Compound & Space group & Case & expt. & Theory & Remark & Result \\
\hline
SnGeO$_2$ & Cm & - & - & LDA & - & hole effective mass m$_h$* harmonically averaged over directions 1.075 m0 \\
ScYAl$_2$O$_6$ & P$\bar{3}$m1 & - & - & r²SCAN & - & hole effective mass m$_h$* harmonically averaged over directions 1.193 m0 \\
MgGeO3 & R32 & - & - & PBEsol+D3(BJ) & doubtful & hole effective mass m$_h$* harmonically averaged over directions 2.516 m0 \\
La2ScAlO6 & R-3 & - & - & PBEsol & - & hole effective mass m$_h$* harmonically averaged over directions 0.980 m0 \\
Pb$_2$Si$_3$C$_5$ & P3m1 & - & - & optB88-vdW & - & hole effective mass m$_h$* harmonically averaged over directions 0.431 m0 \\
Si5GeN8 & Cc & -2.4% uniaxial strain along [100], other dimensions held & - & PBEsol & - & hole effective mass m$_h$* harmonically averaged over directions 1.436 m0; ΔE vs. the undeformed cell 7.633 meV per atom; tension-positive uniaxial stress -9.257 GPa \\
YInAlN$_3$ & I4mm & - & - & PBE & - & hole effective mass m$_h$* harmonically averaged over directions 0.282 m0 \\
ReO3-type scandium fluoride & - & - & - & LDA & doubtful & hole effective mass m$_h$* harmonically averaged over directions 3.281 m0 \\
SnSi2C3 & Cm & -1.5% biaxial strain in the (001) plane & - & PBE & - & hole effective mass m$_h$* harmonically averaged over directions 0.462 m0; ΔE vs. the undeformed cell 7.839 meV per atom; average of the two in-plane principal stresses (tension taken as positive) -6.984 GPa \\
LiCAF & P$\bar{3}$1c & - & - & PBE & doubtful & hole effective mass m$_h$* harmonically averaged over directions 8.359 m0 \\
Ga$_2$AlAsSb$_2$ & P3m1 & - & - & r²SCAN & - & hole effective mass m$_h$* harmonically averaged over directions 0.122 m0 \\
HfTiS$_4$ & P$\bar{4}$m2 & - & - & PBEsol & doubtful: the gap is so narrow that the bands may be inverted & hole effective mass m$_h$* harmonically averaged over directions 0.236 m0 \\
Ge$_3$SiO$_8$ & P2/m & - & - & r²SCAN & - & hole effective mass m$_h$* harmonically averaged over directions 1.293 m0 \\
cristobalite-like boron phosphate & - & +0.5% uniaxial strain parallel to [100] & - & r²SCAN & doubtful & hole effective mass m$_h$* harmonically averaged over directions 3.653 m0 \\
AuGaCl$_4$ & C2/m & - & - & PBE+D3(BJ) & doubtful & hole effective mass m$_h$* harmonically averaged over directions 3.217 m0 \\
Ba$_4$HfZrTi$_2$O$_{12}$ & Amm2 & (100) in-plane biaxial strain of -1% & - & r²SCAN & doubtful & hole effective mass m$_h$* harmonically averaged over directions 1.331 m0 \\
Hg$_2$ZnTe$_3$ & C2 & (001)-plane biaxial strain: +2%, cell clamped out of plane & - & GLLB-SC & doubtful & hole effective mass m$_h$* harmonically averaged over directions 0.530 m0 \\
Ag$_4$HfS$_4$ & I$\bar{4}$2m & - & - & PBE & - & hole effective mass m$_h$* harmonically averaged over directions 2.018 m0 \\
CaCd2P2 & P-3m1 & - & - & PBE & - & hole effective mass m$_h$* harmonically averaged over directions 0.187 m0 \\
CuPt-ordered InGaP$_2$ & R3m & +0.5% uniaxial strain parallel to [0001] & - & WC & - & hole effective mass m$_h$* harmonically averaged over directions 0.153 m0 \\
SnO & - & sheet & - & PBEsol & - & hole effective mass m$_h$* harmonically averaged over directions 0.890 m0 \\
cubic spinel cadmium indate & - & - & - & PBE+D3(BJ) & doubtful & hole effective mass m$_h$* harmonically averaged over directions 3.483 m0 \\
HfGeO4 & P-4m2 & - & - & PBE & doubtful & hole effective mass m$_h$* harmonically averaged over directions 1.664 m0 \\
Sn$_2$S$_3$Se & Cm & - & - & LDA & - & hole effective mass m$_h$* harmonically averaged over directions 0.776 m0 \\
marcasite iron disulfide & Pnnm & - & - & PBEsol & doubtful & hole effective mass m$_h$* harmonically averaged over directions 0.847 m0 \\
Ga$_3$AlO$_6$ & Cm & (001) in-plane biaxial strain of -1.6% & - & PBEsol & - & hole effective mass m$_h$* harmonically averaged over directions 2.857 m0; ΔE vs. the undeformed cell 5.953 meV per atom; average of the two in-plane principal stresses (tension taken as positive) -5.404 GPa \\
lanthanum copper oxyselenide & P4/nmm & - & LaCuOSe (P4/nmm): hole mass = 1.6 m_e (film, 1.7e+21 carriers per cm³, Mg-doped, degenerate, Drude analysis with Hall data, free-carrier absorption) & LDA & - & hole effective mass m$_h$* harmonically averaged over directions 0.534 m0 \\
Pb$_4$Sn$_2$Bi$_2$O$_{13}$ & Imm2 & - & - & PBEsol & - & hole effective mass m$_h$* harmonically averaged over directions 1.746 m0 \\
CdZn$_2$S$_3$ & P3m1 & (0001) in-plane biaxial strain of +1.6% & - & mBJ & - & hole effective mass m$_h$* harmonically averaged over directions 0.813 m0 \\
2H-tungsten diselenide & - & (0001) in-plane biaxial strain of +1% & WSe2 (1H monolayer, P63/mmc): hole mass = 0.4 m_e (monolayer, doped, scanning SET compressibility) & PBE+D3(BJ) & - & hole effective mass m$_h$* harmonically averaged over directions 0.783 m0; ΔE vs. the undeformed cell 2.738 meV per atom; average of the two in-plane principal stresses (tension taken as positive) 2.244 GPa \\
Al$_2$SeS & - & isolated sheet, biaxial strain ε$_∥$ = +6% & - & r2SCAN+D4 & doubtful & hole effective mass m$_h$* harmonically averaged over directions 1.861 m0 \\
ZrSiC2 & P3m1 & - & - & PBE & doubtful & hole effective mass m$_h$* harmonically averaged over directions 1.185 m0 \\